compound	symmetry	system	method	remark	result	experimental value
CaBeO₂	I4̄2d, No. 122	-	a fit to the RPA's screening (on r2SCAN's bands)	-	range-separation parameter 1.48 Å⁻¹	-
Al2GeTe	I-42d	-	AMSET without the carriers' screening of phonons (r2SCAN's bands fitted to HSE06's, with spin-orbit coupling)	-	hole mobility at 900 K (AMSET) 37 cm2/V·s; maximum p-type power factor at 900 K from AMSET 41.6 μW/(cm K²); S (AMSET, p = 10¹⁹ cm⁻³, T = 900 K) 455 uV/K; maximum p-type thermoelectric figure of merit at 900 K (assumed κL) 1.48; hole drift mobility along the second-best axis at T = 900 K from AMSET 39 cm2/V·s; 1/τ_POP (holes, pure crystal, 900 K) 69.7 per ps	-
NbNi₄	Imma, No. 74	-	r²SCAN	-	E_form -0.17 eV per atom	-
ordered MoTe₀.₅Se₁.₅	Pbcm, No. 57	temperature: 300, bands: hse06, carriers: electrons, doping: 19	strained cells' stresses (r2SCAN+rVV10)	-	longitudinal modulus used as AMSET input 88 GPa	-
MnSn2	I4/mcm	-	phonons alone in PBEsol, with the spins held in order, at 300 K	relaxed again to a volume 10% smaller than its try's	phonon-limited electron MFP at 300 K 4.4 nm; resistivity due to electron-phonon scattering at 300 K 57.45 micro-ohm cm	-
Tl2SnP2S6	P-3m1	-	HSE06	-	calculated smallest direct band-gap energy Eg,dir 1.26 eV; calculated band gap with SOC 1.02 eV	-
Sr2TeF2	I4/mmm	-	Boltzmann equation in r2SCAN	-	ratio of coherence conductivity κc to total lattice thermal conductivity κL at 300 K (BTE with the r2SCAN functional) 2.72 %; κph anisotropy ratio (max/min, 300 K, r2SCAN-BTE) 1.54; lattice thermal conductivity along the least conductive direction at 300 K (BTE, r2SCAN) 2.94 W/(m K); mean relative phonon linewidth at 300 K (BTE, r2SCAN) 2.04 %; avg. lattice thermal conductivity (LTC) at 300 K with the r2SCAN meta-GGA 3.99 W/(m K)	-
ZnSc₃N₂	P6₃/mmc, No. 194	-	Meep, on r2SCAN	-	wire-grid polarisation extinction ratio for 365 nm light 15.6 dB; WGP transmittance at 365 nm 67 %	-
BaTi₂As₂O	P4/mmm, No. 123	-	r2SCAN, with independent particles	-	film extinction coefficient at 365 nm 1.84; n (film, λ = 365 nm) 2.90	-
LiSrTl₄	Cmcm, No. 63	-	r²SCAN	-	E_form -0.29 eV per atom	-
TaPd₂	Immm, No. 71	-	r2SCAN, at 300 K with vibrations	-	mean atomic volume at T = 300 K (r²SCAN, lattice vibrations included) 15.68 Å³ per atom	volume = 15.36 Å³/atom (diffraction)
Hf₆PtC₄	Cmcm, No. 63	-	r²SCAN	-	phonon MFP at 50% of cumulative κL at 300 K from the Boltzmann transport equation with r2SCAN 48.7 nm; four-phonon scattering fraction for heat-carrying modes at 300 K from the Boltzmann transport equation with r2SCAN 5.0 %	-
OsSbSe	P21/c	-	r²SCAN	-	magnetization M 0.00 μB/atom	-
CuTaO3	C2/m	-	Boltzmann equation in r2SCAN	-	ratio of coherence conductivity κc to total lattice thermal conductivity κL at 300 K (BTE with the r2SCAN functional) 10.11 %; κph anisotropy ratio (max/min, 300 K, r2SCAN-BTE) 2.73; lattice thermal conductivity along the least conductive direction at 300 K (BTE, r2SCAN) 1.80 W/(m K); mean relative phonon linewidth at 300 K (BTE, r2SCAN) 3.22 %; avg. lattice thermal conductivity (LTC) at 300 K with the r2SCAN meta-GGA 3.08 W/(m K)	-
ScMoO4	P2/c	-	r²SCAN	-	maximum on-site magnetic moment 0.43 μ_B; magnetisation μ0M 0.00 T; energy of the lowest non-ferromagnetic order relative to the ferromagnetic state -5.5 meV per magnetic atom	-
Cu₂ZnSiTe₂S₂(001) slab	C2, No. 5	-	r2SCAN+rVV10	-	surface formation energy 0.65 J m-2	-
Mg₃Te₂Se	R3̄m, No. 166	-	r2SCAN+rVV10	-	mean atomic volume 24.0 Å³ per atom	-
Ag₂CdSiTe₃S	Cm, No. 8	-	HSE06	-	HSE06 birefringence at 248 nm 0.374; HSE06 refractive index at 248 nm 2.70	-
BaLaCuTe₃	Pnma, No. 62	-	r2SCAN's bands fitted to HSE06's (with spin-orbit coupling)	-	band gap used in the calculation (HSE06 with spin-orbit coupling) 1.12 eV	-
BaIn2Sb4	Pnma	-	r2SCAN+rVV10	-	mass density 6.22 g/cm3; energy above the lowest-energy combination of other phases 1 meV per atom; cohesion energy 3.17 eV per atom	density = 6.327 g/cm³ (orthorhombic, calculated from lattice parameters)
Pt₃Cd₂	R32, No. 155	-	r2SCAN, from the Fermi surface	-	average plasma frequency 3.60 eV	-
CaAgBi	P6₃mc, No. 186	-	r2SCAN+rVV10	-	mean atomic volume 26.1 Å³ per atom	-
Zr4CN	I41md	-	r²SCAN	-	bulk modulus B 171 GPa	-
Sr₂La₂O₅	Cmce, No. 64	temperature: 300, carriers: electrons, doping: 19	r²SCAN	-	AMSET electron mobility along the second-best axis at 300 K 12 cm2/V·s; POP share of the total electron scattering rate at 300 K (pure crystal) 98 %; inverse electron lifetime due to polar phonons in the impurity-free crystal at 300 K 121.0 per ps; electron mobility at n = 10¹⁹ cm⁻³ and 300 K (AMSET) 15 cm2/V·s; AMSET n-type conductivity at 300 K for n = 10¹⁹ cm⁻³ 24 S/cm; peak n-type thermoelectric power factor S²σ at 300 K along the most favorable axis, from AMSET 8.7 μW/(cm K²)	-
TiSnO4	Cmmm	-	HSE06	-	calculated smallest direct band-gap energy Eg,dir 3.43 eV	-
Sr₃CdO₄	Pm3̄m, No. 221	-	HSE06	-	calculated VBM–CBM gap 1.85 eV	-
CsSmSe₄	P4/nbm, No. 125	-	HSE06	4f levels left out	calculated smallest direct band-gap energy Eg,dir 1.99 eV	-
CuZn₂GaTe₄	I4̄2m, No. 121	-	HSE06	-	lattice thermal conductivity along the most conductive direction at 300 K from the Boltzmann transport equation with HSE06 10.97 W/(m K)	-
SnSi₂O₆	C2/c, No. 15	-	Boltzmann equation in r2SCAN	-	ratio of coherence conductivity κc to total lattice thermal conductivity κL at 300 K (BTE with the r2SCAN functional) 2.41 %; κph anisotropy ratio (max/min, 300 K, r2SCAN-BTE) 1.61; lattice thermal conductivity along the least conductive direction at 300 K (BTE, r2SCAN) 10.16 W/(m K); mean relative phonon linewidth at 300 K (BTE, r2SCAN) 1.18 %; mean κ_lat at T = 300 K obtained by solving the phonon Boltzmann equation with r2SCAN force constants 12.92 W/(m K); r2SCAN orientationally averaged lattice thermal conductivity κ_lat for 20 nm grains at 300 K 4.3 W/(m K)	-
PmHg₂Te(010) slab	Cmcm, No. 63	-	r2SCAN+rVV10	-	E_vac − EF 3.23 eV	-
BaLaSmCuO₅	Cmmm, No. 65	temperature: 300	HSE06	without scattering by spins	lattice thermal conductivity along the most conductive direction at 300 K from the Boltzmann transport equation with HSE06 2.93 W/(m K); orientation-averaged phonon thermal conductivity at 300 K excluding phonon-isotope scattering (BTE with the HSE06 hybrid functional) 2.57 W/(m K); κL along a at 300 K (HSE06, BTE) 2.46 W/(m K); bb component of the lattice thermal conductivity tensor at 300 K (BTE with HSE06 force constants) 2.30 W/(m K); c-axis κl at T = 300 K obtained by solving the BTE at the HSE06 level 2.93 W/(m K)	-
GeVO2	R-3m	-	r²SCAN	-	bulk modulus B 127 GPa	-